DFT results

Formula & Space group & Case & experimental value & Method & Remark & Result \\
\hline
CdZn3W4O16 & P2 & -1% biaxial strain in the (100) plane & - & optB88-vdW & - & calculated min. direct gap 2.955 eV \\
Sn$_{5}$SrTe$_{6}$ & C2/m, monoclinic & - & - & optB86b-vdW & doubtful: it includes the strain energy of another functional's geometry & formation enthalpy -0.54 eV per atom \\
Ni$_{3}$Ti$_{4}$ & P6/mmm, hexagonal & - & - & EAM (force field) & without LO-TO splitting & highest Γ-point phonon frequency 446 1/cm \\
PbCa$_{3}$F$_{8}$ & Pm-3m, cubic & - & - & rSCAN & doubtful: it includes the strain energy of another functional's geometry & ΔE$_{mix}$ vs. Fm-3m CaF$_{2}$ and Fm-3m PbF$_{2}$ 19.20 meV per atom \\
CaZrTeO6 & P312 & - & - & r2SCAN & - & electron band mass 0.57 mₑ \\
Ga$_{4}$Ba$_{2}$Se$_{3}$STe$_{4}$ & Pm, monoclinic & - & - & PBEsol & - & formation enthalpy -0.92 eV per atom \\
CaNb2O6 & C2/m & - & CaNb2O6 (Pbcn): formation enthalpy = -3.068 eV/atom (powder, 298.15 K) & HSE06 & - & formation enthalpy -3.03 eV per atom \\
Pt$_{3}$Fe$_{2}$Mn & P2/m, monoclinic & lattice fixed to that of MnFe$_{2}$Ni$_{3}$ & - & PBEsol & doubtful & average distance from each atom to its closest neighbor 2.461 Å; mean distance d$_{avg}$ of the 12 nearest atoms from the Pt site 2.478 Å \\
In$_{3}$PBi$_{2}$ & P3m1, trigonal & - & - & PET-MAD-S 1.6 (machine-learned potential) & - & formation enthalpy -0.10 eV per atom \\
C49 zirconium disilicide & - & under 12 GPa pressure & ZrSi2 (Cmcm) at ambient pressure: band gap = 0 eV (metallic, no gap) & r2SCAN & - & calculated band gap 0.00 eV \\
Zr3Rh & Pm-3n & - & - & AM05 & - & DOS within ~0.2 eV of E$_{F}$ 1.254 states/eV per atom \\
Cs4Ca4SbPAs2 & I4mm & - & - & PBEsol & - & formation enthalpy -0.85 eV per atom \\
Al$_{2}$GaLa$_{2}$Ge & P-6m2, hexagonal & ε$_{biax}$ = +0.5% in the (0001) plane & - & SevenNet-0 (machine-learned potential) & - & lowest optical phonon frequency at Γ (imaginary shown as negative) 53.91 1/cm \\
chalcopyrite cadmium germanium arsenide & - & - & band gap = 0.53 eV & mTASK & - & calculated band gap 0.56 eV \\
Ga$_{2}$AlP$_{2}$Sb & Cm, monoclinic & ε$_{biax}$ = +2% in the (100) plane & - & r2SCAN & doubtful & average high-frequency dielectric constant 10.47; mean long-wavelength refractive index 3.235 \\
post-perovskite calcium stannate & - & -1% uniaxial deformation along [100] & unstrained CaSnO3 (Pnma): optical gap = 4.44 eV (at an unstated temperature) & LMBJ & - & calculated band gap 4.79 eV \\
CoZrMg & Cmcm, orthorhombic & under 9 GPa pressure & - & PET-OMat-S (machine-learned potential) & without LO-TO splitting & highest Γ-point phonon frequency 319 1/cm \\
Ru5Ni & P-6m2 & - & - & PET-OMat-S (machine-learned potential) & - & lowest optical phonon frequency at Γ (imaginary shown as negative) 81.94 1/cm \\
BaTiN2 & No. 122 & - & - & HSE06 & - & calculated band gap 2.73 eV \\
CdCu$_{2}$Sr$_{2}$O$_{2}$Se$_{2}$ & I4/mmm, tetragonal & - & - & PBEsol & without LO-TO splitting & highest Γ-point phonon frequency 609 1/cm \\
LiAsCO & Cmcm, orthorhombic & - & - & rVV10 & - & harmonic mean of the directional hole effective masses 0.665 mₑ; isotropic shear modulus μ (Hill approximation) 8.07 GPa; Hill-averaged Young's modulus 21.77 GPa; Poisson's ratio ν$_{H}$ in the Hill approximation 0.349 \\
SrSn2Ge2 & P-3m1 & - & - & PET-OMat-S (machine-learned potential) & - & lowest optical phonon frequency at Γ (imaginary shown as negative) 66.85 1/cm \\
MgSr$_{2}$BaTe$_{4}$ & P2/m, monoclinic & - & - & PBEsol & - & formation enthalpy -1.45 eV per atom \\
TlTa$_{2}$ & I4/mmm, tetragonal & - & - & MS1 & - & DOS within ~0.2 eV of E$_{F}$ 0.644 states/eV per atom; ⟨v$_{F}$⟩ 4.286 10⁵ m/s \\